Simulation summary

According to PET-MAD-S 1.6 (machine-learned potential), α-cristobalite silica has a cell volume per atom of 14.4 A^3/atom. In the lab, it shows a volume of 14.11 Å³/atom (10 K, diffraction).
At the GGA-PBE level, K2AlInTe4 in I-42m shows a reciprocal of the direction-averaged inverse hole effective mass of 0.612 m_e.
According to PW91, the (10-10) surface of w-BN in P63mc (6.6 Å film) has an E_vac − E_CBM of 1.39 eV. Experimentally, BN (cubic, F-43m) has an electron affinity of -0.3 eV.
According to PBE+D3(BJ), a sheet of 3R-molybdenum disulphide in R3m (thickness of 5 layers) has a computed lowest direct band-gap energy E_dir of 1.466 eV.
At the RPBE level, a neutral Li interstitial in Sc2AlN3 in Immm (30-atom cell, from the pure elements) (remark: doubtful: it includes the strain energy of another functional's geometry) shows a ΔEf of 2.71 eV.
At the DFT-LDA level, ZrBr2Cl2 in P2 (remark: doubtful: it includes the strain energy of another functional's geometry) shows a mixing energy relative to ZrCl4 and ZrBr4 in the P2/c structure of 2.549 meV per atom.
At the HSE06@PBE level, the (001) surface plane of orthorhombic perovskite magnesium metagermanate (9.9 Å slab) shows a valence band maximum below the vacuum level of 8.12 eV.
According to GGA-PBE, the (10-10) surface plane of dhcp palladium (9.5 Å slab) has a vacuum work function of 5.17 eV. In the lab, Pd (Fm-3m) shows a work function of 5 eV (photoelectric).
According to optB88-vdW, Ti2Pb2P3F3 in P2/m has an electronic density of states near the Fermi level (within about 0.4 eV) of 0.487 states/eV per atom.
According to GGA-PBE, the (100) surface plane of YNi2B2C (yttrium nickel borocarbide) in I4/mmm (7.0 Å slab) (remark: doubtful: it includes the strain energy of another functional's geometry) has a surface energy of 2.17 J m-2.
At the r²SCAN+D3(BJ) level, a sheet of Mo3WS8 in Cm (1-layer) shows a mean nearest-neighbor separation of 2.401 Å, a thickness d from the bottommost to the topmost atom of 3.115 Å and an a-axis length of 6.345 Å.
According to r²SCAN+D4, the (001) surface plane of cubic sodium selenoantimonate (11.1 Å slab) (remark: doubtful: it includes the strain energy of another functional's geometry) has a surface energy of 0.30 J m-2.
At the DFT-LDA level, an In substitutional on Ga (In_Ga) (site 1 of 4) in Ga4TeSe2S in P3m1 (sublattice concentration 1/16) (remark: doubtful: it includes the strain energy of another functional's geometry) shows a ΔE_sub of 0.44 eV.
According to r²SCAN+D3(BJ)-ATM, a neutral Si vacancy in MgSiO3 in R3c (40-atom cell) has a total spin magnetic moment of the cell of 4 Bohr magnetons and a maximum local spin moment of 0.490 Bohr magnetons.
According to vdW-DF-cx, a sheet of WMoTe4 in Cm (2 layers) (remark: doubtful) has an E_vac − E_CBM of 3.75 eV.
According to GGA-PBE, the (110) surface plane of B3 magnesium oxide (11.4 Å slab) has a valence band maximum below the vacuum level of 5.49 eV. Experimentally, MgO (Fm-3m) has an ionisation energy of 6.7 eV (MIES).
According to DFT-LDA, neutral Si on the Ge site (Si_Ge) (site 5 of 5) in SiGe in Imm2 (30-atom simulation cell, Si-rich chemical potentials) has a ΔEf of 0.03 eV.
According to GGA-PBEsol, CsTi2CP in P4mm has a cell volume per atom of 23.8 A^3/atom.
According to PET-OMat-S (machine-learned potential), Zn substituting for Pt in orthorhombic PtSi in Pnma (1 in 16) has a ΔE_sub of 2.09 eV.
According to EAM (force field), Co4Fe in I4/mmm has a GH of 52.64 GPa, an E_VRH of 142.6 GPa, an elastic stiffness constant C11 of 266.0 GPa, an elastic stiffness constant C12 of 74.34 GPa, an elastic stiffness constant C13 of 151.1 GPa and an elastic stiffness constant C33 of 184.6 GPa.
At the GGA-PBEsol level, the (100) surface plane of C49 hafnium disilicide (9.1 Å slab) shows a computed band gap of 0.00 eV. As measured, bulk HfSi2 (Cmcm) has a band gap of 0 eV (metallic, no gap).
At the GGA-PBEsol level, a (110) film of Au (gold) (~13 Å thick, outermost Au replaced by Pt) shows an electronic density of states near the Fermi level (within about 0.2 eV) of 0.608 states/eV per atom.
At the r²SCAN level, neutral Al on the Ru site (Al_Ru) in B2 ruthenium aluminide (32-atom simulation cell, Al-rich chemical potentials) shows a ΔEf of -1.40 eV.
At the r²SCAN level, the (110) surface plane of PaSO in F-43m (6.3 Å slab) shows a mean nearest-neighbor separation of 2.411 Å, a slab thickness between the outermost nuclei of 5.170 Å and a minimum interatomic distance of 2.235 Å.
At the GGA-PBEsol level, the (001) surface plane of Au2Mn in I4/mmm (12.9 Å slab) shows an electronic density of states near the Fermi level (within about 0.2 eV) of 0.517 states/eV per atom, a spin polarization ratio near the Fermi energy of -39.35 % and a maximum local spin moment of 3.876 Bohr magnetons.
According to optB88-vdW, a (10-10) film of CuSn (~7 Å thick, outermost Sn replaced by Bi) (remark: doubtful) has an electronic density of states near the Fermi level (within about 0.2 eV) of 0.276 states/eV per atom.
According to GGA-PBE, ZrHfN2 in P-6m2 has a formation enthalpy of -1.72 eV/atom.
At the PBE+D3(BJ) level, a neutral Cd interstitial in Cd2I3Cl in R-3m (24-atom cell, from the pure elements) shows a ΔEf of 1.32 eV.
According to r²SCAN+D3(BJ), GaS (gallium(II) sulfide) in R-3m has a computed band gap of 1.98 eV. When GaS (3-layer polytype, R-3m) is measured, the band gap is 2.55 eV (film, room-temperature photoluminescence).
According to GGA-PBEsol, KGaF4 in I-4m2 has a formation enthalpy of -2.61 eV/atom.
According to GGA-PBEsol, the (001) surface plane of Bi2In2Ni3 in C2/m (5.1 Å slab) has an electronic density of states near the Fermi level (within about 0.2 eV) of 0.568 states/eV per atom.
At the vdW-DF-cx level, a sheet of PbBr2 shows a valence band maximum below the vacuum level of 6.87 eV.